Measurements on unstrained C4H7I2NS2 (Cc) find a volume of 15.58 Å³/atom (293 K, diffraction). We ran r²SCAN on monoclinic C4H7I2NS2 [Cc] (+0.8% axial strain in the [010] direction) and found that its atomic volume is 16 Å3/atom.
We ran SOGGA on tetragonal Pt7MnSi2 [I4/mmm] (-1% axial strain in the [001] direction) and found that its net magnetic moment μ is 0.4 μ_B/atom.
We ran AM05 on monoclinic CuTa [P2_1/m] and found that its near-Fermi-level density of states (DOS, window half-width ≈ 0.2 eV) is 0.686 states/eV per atom and its average Fermi velocity is 3.650 10⁵ m/s.
Experiment gives Bi2O3 (phase not stated) a band gap of 2.8 eV (300 K, direct). We ran DSH on rhombohedral Bi2O3 [R3m] and found that its theoretical Eg is 4.1 eV.
When Ti2Ag3 [Cmcm] is calculated with HSE06, the near-Fermi-level density of states (DOS, window half-width ≈ 0.2 eV) is 0.429 states/eV per atom, the spin polarization near the Fermi level is -8.32 % and the maximum local spin moment is 1.108 Bohr magnetons.
We ran Buckingham (force field) on brookite TiO2 (+2.25% [010]/[001] shear strain) and found that its strain energy Es is 2.638 meV atom⁻¹ and its tangential stress is 3.554 GPa.
We ran v2-sregTM on TaW6Co [P4/mmm] (on the lattice of TaW6Mo) and found that its net magnetic moment μ is 0.3 μ_B/atom.
When rhombohedral Mo2Al2WC5 [R3m] is calculated with PET-OMAD-S (machine-learned potential), the lowest Γ-point phonon frequency excluding acoustic modes (imaginary reported as negative) is 34.42 cm⁻¹.
We ran LDA on rhombohedral Al2Cd3S5Se [R3] (remark: doubtful: it includes the strain energy of another functional's geometry) and found that its E_form is -0.9 eV/atom.
We ran PBEsol on Bi2SeO6 [Ccce] and found that its threshold energy for strong absorption (10 per micrometer) is 3.276 eV, its reflectance R at λ = 589 nm is 20.43 %, its index of refraction n for 589 nm light is 2.650, its k (589 nm) is 0.000, its index of refraction n for 193 nm light is 2.221 and its k (193 nm) is 1.593.
We ran PBEsol+D3(BJ) on rhombohedral Rb3SbF6 [R3] ((0001)-plane biaxial strain: -2%) and found that its electron band mass is 1.72 m0.
When orthorhombic ZnNiCoZr [F222] (+3% biaxial strain in (110), no Poisson relaxation) is calculated with LDA, the near-Fermi-level density of states (DOS, window half-width ≈ 0.2 eV) is 0.680 states/eV per atom and the average Fermi velocity is 3.198 10⁵ m/s.
In the lab, unstrained VSi2 (C40, P6222) shows a = 4.57, c = 6.37 Å and a density of 4.63 g/cm³. When C40 VSi2 [P6222] (+2% uniaxial strain along [0001]) is calculated with r²SCAN, the cell parameter a is 4.519 Å, the lattice constant c is 6.449 Å, the density ρ is 4.678 g/cm3, the mean nearest-neighbor separation is 2.507 Å, the shortest V–neighbor distance in the first coordination shell is 2.523 Å and the maximum first-shell bond length around vanadium is 2.640 Å.
When BaSrSTe [R3m] is calculated with HSE06, the atomic volume is 35 Å3/atom.
When Ni2Ge [P63/mmc] (-0.8% uniaxial strain along [11-20]) is calculated with LDA, the near-Fermi-level density of states (DOS, window half-width ≈ 0.2 eV) is 0.617 states/eV per atom.
We ran r²SCAN on orthorhombic WNbC2 [Pmm2] and found that its atomic volume is 11 Å3/atom.